Computed values

| Formula | Space group | Case | Theory | Remark | Result | experiment |
|---|---|---|---|---|---|---|
| CsCl-type cobalt monosilicide | - | - | r2SCAN | - | mean Fermi velocity 2.560 10⁵ m/s; spin polarisation near the Fermi level -65.54 %; largest spin moment on one atom 0.943 μB | - |
| delafossite AgInO2 | R-3m | -2% biaxial strain in the (11-20) plane | HSE06 | - | lattice constant a 3.266 Å; lattice constant c 18.53 Å; density 7.275 g/cm³; mean distance to the nearest neighbour 2.073 Å; shortest distance from In to its first shell of neighbours 2.147 Å; longest distance from In to its first shell of neighbours 2.181 Å | unstrained AgInO2 (3-layer polytype, R-3m): a = 3.276, c = 18.875 Å (powder X-ray diffraction) |
| MgMn4S4Te | I-4m2, no. 119 | - | HSE06 | - | computed band gap 1.50 eV | - |
| Pd2NiIn | P4/mmm, no. 123 | in the unit cell of Pd2AuIn | r2SCAN | doubtful: the run may have ended in a false, metastable or unconverged electronic or spin state | bulk modulus 77 GPa | - |
| ZrNb2Si3Ge3 | C2, no. 5 | - | SevenNet-l3i5 (machine-learned potential) | - | energy of formation -0.46 eV per atom | - |
| Fe4Ni2InGa | P-4m2, no. 115 | - | r2SCAN | - | net moment 1.35 μB per atom | - |
| VNi3 | P6_3/mmc, no. 194 | - | RPA@r²SCAN | - | energy of formation -0.21 eV per atom | - |
| CH4N2Te | Pnma, no. 62 | - | GW (G0W0 from HSE06) | - | computed band gap 5.01 eV | - |